baddeleyite-type TiO2, external pressure of 6 GPa
functional: PBE
enthalpy relative to the fluorite structure: -222.9 meV/atom

Fe3CoPtNi in P4mm
functional: revPBE
density of states within about 0.2 eV of the Fermi level: 0.907 states/eV per atom
spin polarisation near the Fermi level: -63.04 %
largest spin moment on one atom: 2.773 μB

2H-CuAlO2 in P63/mmc, -1.5% uniaxial strain along [0001]
functional: HSE06
calculated smallest direct gap: 3.956 eV

Ag3Cu5O4 in Cm
functional: PBEsol
hole mass (harmonic mean over directions): 0.649 m_e

FeAs in P63/mmc, on the lattice of FeSb
functional: WC
calculated band gap: 0.00 eV
measured: unstrained FeAs (Pnma): band gap = 0 eV (metallic, no gap)

As2 Co2 Rb1 in I4/mmm, at the lattice parameters of CsCo2As2
functional: MS2
calculated band gap: 0.00 eV

Cd1 O2 Sn1 in P4mm
functional: vdW-DF-C09
energy of formation: -1.22 eV per atom

O4 Si1 Ti1 in I41md, ε_biax = -0.75% in the (100) plane
functional: GLLB-SC
hole mass (harmonic mean over directions): 2.021 m_e

cubic SrHfO3 in Pm-3m, external pressure of 2 GPa
functional: rSCAN
remark: doubtful
hole mass (harmonic mean over directions): 1.234 m_e

In3 O6 Sc1 in P-3m1
functional: SevenNet-0+D3(BJ) (machine-learned potential)
remark: without LO-TO splitting
top optical phonon: 602 cm⁻¹

Co1 Rh1 in P-6m2, ε_biax = +3% in the (0001) plane
functional: MS2
density of states within about 0.2 eV of the Fermi level: 0.907 states/eV per atom
mean Fermi velocity: 3.843 10⁵ m/s
spin polarisation near the Fermi level: -37.40 %
largest spin moment on one atom: 2.096 μB

Au3 Co3 Fe2 in P-4m2
functional: revTPSS
net moment: 1.41 μB per atom

FeB-type MnB in Pnma
functional: PBEsol
density of states within about 0.2 eV of the Fermi level: 0.567 states/eV per atom
spin polarisation near the Fermi level: 33.27 %
largest spin moment on one atom: 1.742 μB

defect stannite ZnIn2Se4
functional: LDA
calculated smallest direct gap: 0.652 eV
measured: ZnIn2Se4 (I-42m): band gap = 1.82 eV (film, 293 K, optical absorption)

Cu1 F6 Hf1 in P-1, +3% shear, axes [100] and [010]
functional: PBE+U
density of states within about 0.2 eV of the Fermi level: 0.539 states/eV per atom

HfZr2TiO8 in I-42m, +1.5% uniaxial strain along [100]
functional: mBJ
mean electron mass: 3.74 electron masses